Computed values

rhombohedral TlBiS₂ (thallium bismuth sulfide) (#166) by MACE-MPA-0 (machine-learned potential) => V/N 28 Å^3/atom [measured: volume 26.59 Å³/atom (295 K, diffraction)]